Calculated properties

## rhombohedral CsGeBr3 (R3m)
r2SCAN+rVV10 results
ΔE$_f$: -1.24 eV atom⁻¹

## ordered Rb$_{0.5}$K$_{0.5}$Cu$_2$Si (P3m1)
DFT (r2SCAN) results
ΔE$_f$: 0.00 eV atom⁻¹

## Hf$_3$Tc$_2$Zn (P$\bar{3}$m1)
DFT (r2SCAN) results
ΔE$_f$: -0.47 eV atom⁻¹

## NaRh2Ge (Fm-3m)
DFT (PBEsol) results
ΔE$_f$: -0.16 eV atom⁻¹

## LiAg3 (Pm-3m)
DFT (r2SCAN) results
ΔE$_f$: -0.11 eV atom⁻¹

## KPd$_2$Cd$_2$ (I4/mmm)
DFT (r2SCAN) results
ΔE$_f$: -0.18 eV atom⁻¹

## Ag$_2$MgSe$_2$ (P$\bar{3}$m1)
DFT (r2SCAN) results
ΔE$_f$: -0.61 eV atom⁻¹

## ordered AsTe$_{0.75}$S$_{0.25}$ (C2/c)
r2SCAN+rVV10 results
ΔE$_f$: 0.03 eV atom⁻¹

## KSr5Pt6 (P-6m2)
r2SCAN+rVV10 results
ΔE$_f$: -0.70 eV atom⁻¹

## Ba$_2$ZrSeS$_3$ (Immm)
r2SCAN+rVV10 results
ΔE$_f$: -2.15 eV atom⁻¹

## Ga$_2$O$_3$ (gallia) (P$\bar{3}$m1)
hybrid DFT (HSE06) results
ΔE$_f$: -1.78 eV atom⁻¹
lab value: Ga2O3 (C2/m): formation enthalpy = -259.9 kcal/mol (298 K)

## demicheleite-(Cl) (BiSCl) (Pnma)
r2SCAN+rVV10 results
ΔE$_f$: -0.80 eV atom⁻¹
lab value: formation enthalpy = -208 kJ/mol, or -0.717 eV per atom (give or take 0.023, at 298 K, from decomposition pressures)

## LiBF$_3$(BF$_4$) (P3)
DFT (r2SCAN) results
ΔE$_f$: -3.07 eV atom⁻¹

## Ca2AsCl (R-3m)
r2SCAN+rVV10 results
ΔE$_f$: -1.95 eV atom⁻¹

## Li$_2$SnF$_4$ (C2/m)
r2SCAN+rVV10 results
ΔE$_f$: -2.80 eV atom⁻¹

## Ac4As3Br (Pm-3m)
r2SCAN+rVV10 results
ΔE$_f$: -1.73 eV atom⁻¹